Computed values

With DFT-PBEsol, we obtain for an isolated sheet of SnSSe (uniaxially strained by -1.2% along a shortest lattice vector) (remark: doubtful) a VBM depth below vacuum of 6.18 eV.
With HSE06+D3(BJ), we obtain for TeO3 (R-3c) (+2.25% shear strain between [0001] and [11-20]) a calculated band-gap energy of 2.72 eV. Experiment gives unstrained TeO3 (VF3-type rhombohedral (phase I, beta-TeO3), R-3c) a band gap of 3.25 eV (powder).
Calculations on LaLuTaNbO8 (P2) with LAK yield an electron effective mass of 2.88 m₀.
With DFT-r2SCAN, we obtain for Ag3AsS3 (R3c) (-3.6% biaxial strain in the (0001) plane, other dimensions held) an electron effective mass of 0.50 m₀.